Calculated properties

## Ir3La2PtSi4 (P-4m2)
GGA-PBE results
magnetic moment: 0.00 μB per atom

## Hf2RhCu (Fm-3m)
r2SCAN meta-GGA results
calculated band gap: 0.00 eV

## calcite-type thulium orthoborate
GGA-PBE results
formation energy: -3.12 eV per atom

## CoO6Sr2Te (P21/c)
r2SCAN+U results
formation energy: -2.24 eV per atom

## NiPRh (P4/nmm)
PBEsol, harmonic results
lowest optical phonon at Γ (negative if imaginary) by PBEsol: 105 cm⁻¹
highest phonon at Γ without the LO shift by PBEsol: 479 cm⁻¹
lowest phonon among the waves that double the cell (negative if imaginary) by PBEsol: 58 cm⁻¹
most imaginary phonon (negative, or 0 if there is none) by PBEsol: 0 cm⁻¹
top of the phonon spectrum by PBEsol: 484 cm⁻¹
mean phonon frequency by PBEsol: 237 cm⁻¹

## MgY3 (Pm-3m)
r2SCAN meta-GGA results
bulk modulus: 36 GPa

## osmium(IV) oxide (P21/c)
GGA-PBEsol results
formation energy: -0.95 eV per atom
observed: OsO2 (P42/mnm): formation enthalpy -70.4 kcal/mol (298 K)

## LiSe2Sm (I41/amd)
GGA-PBE results
density: 5.30 g/cm³
energy above competing phases: 14 meV/atom

## Ag2AsS2 (C2/m)
r2SCAN+rVV10 results
density: 5.07 g/cm³
energy above competing phases: 64 meV/atom
cohesive energy: 3.20 eV/atom
observed: Ag2AsS2 (dervillite, P2/c): density 5.62 g/cm³ (X-ray)

## Zr2Ti3Si4 (P41212)
r2SCAN meta-GGA results
density: 4.99 g/cm³
energy above competing phases: -79 meV/atom
cohesive energy: 5.86 eV/atom
states at Fermi level: 0.58 per eV per atom

## Co2SbTe (P-6m2)
r2SCAN meta-GGA results
lead of parallel spins over the best other order: 38 meV per magnetic atom

## AlFe3Ti2 (P63/mmc)
r2SCAN meta-GGA results
shear modulus: 85 GPa
Young's modulus: 213 GPa

## BaFe2O5Ra (C2)
r2SCAN+rVV10 results
largest atomic moment: 3.42 μB
magnetisation: 0.00 T
lead of parallel spins over the best other order: -326 meV per magnetic atom

## CaMg4Sb2Sn (R-3m)
HSE06 hybrid DFT results
calculated band gap: 0.83 eV

## Ag4ClO4V (I-4)
r2SCAN+rVV10 results
formation energy: -1.12 eV per atom

## half-Heusler lithium zinc nitride
the RPA on the volume (on PBEsol's orbitals) results
volume by the RPA: 9.89 Å³ per atom
observed: volume 9.67 Å³/atom (diffraction)

## LaNiSb (P63/mmc), compare: mixture
RPBE results
volume in RPBE: 24.63 Å³ per atom
formation energy in RPBE: -0.871 eV per atom

## CaCl2 (R-3m)
HSE06 hybrid DFT results
calculated band gap: 6.74 eV
observed: CaCl2 (Pnnm): band gap 10.5 eV (single crystal, XPS and quantum yield)

## TlYTe2 (R-3m), temperature: 300
Boltzmann equation in PET-MAD, on a structure that the potential relaxed and DFT didn't results
share of the lattice thermal conductivity that is tunnelling between modes at 300 K by the Boltzmann equation in a learned potential: 6 %
share of the heat-carrying phonons' scattering that is by four-phonon collisions at 300 K by the Boltzmann equation in a learned potential: 18 %
free path beyond which half of the heat is carried at 300 K by the Boltzmann equation in a learned potential: 10.7 nm

## Cl4MoNa2 (P4/mmm)
r2SCAN+U+rVV10 results
magnetic moment: 0.00 μB per atom

## KFeO2 (Fd-3m)
r2SCAN+U results
calculated least direct gap: 3.26 eV

## BMnV (P-62m)
r2SCAN meta-GGA results
density: 6.85 g/cm³
energy above competing phases: 69 meV/atom
cohesive energy: 5.24 eV/atom
states at Fermi level: 0.28 per eV per atom

## O4PaY (I41/amd)
r2SCAN+rVV10 results
density: 8.33 g/cm³
energy above competing phases: -157 meV/atom
cohesive energy: 7.84 eV/atom

## GeAs2Te4 (R-3m)
vdW-DF3-opt2 results
magnetic moment: 0.00 μB per atom

## CrO6Ti3 (P1)
r2SCAN+U results
magnetic moment: 0.00 μB per atom

## B2Co3Y (P6/mmm)
GGA-PBE results
magnetic moment: 0.00 μB per atom

## NaF3 (C2/m)
r2SCAN meta-GGA results
formation energy: -1.47 eV per atom

## ordered Ba2.5Sr0.5O5C (P21)
r2SCAN meta-GGA results
volume: 15.7 Å³ per atom

## NO3Sr2Ta (Cmcm)
r2SCANh results
calculated least direct gap: 2.00 eV
calculated band gap with spin-orbit coupling: 1.98 eV
density: 6.76 g/cm³
energy above competing phases: -32 meV/atom

## LiBa2AlO4 (I-4)
r2SCAN+U results
density: 5.13 g/cm³

## BNTi3 (Cmcm)
r2SCAN meta-GGA results
magnetic moment: 0.00 μB per atom

## KLaTe2 (R-3m)
HSE06 hybrid DFT results
calculated least direct gap: 2.85 eV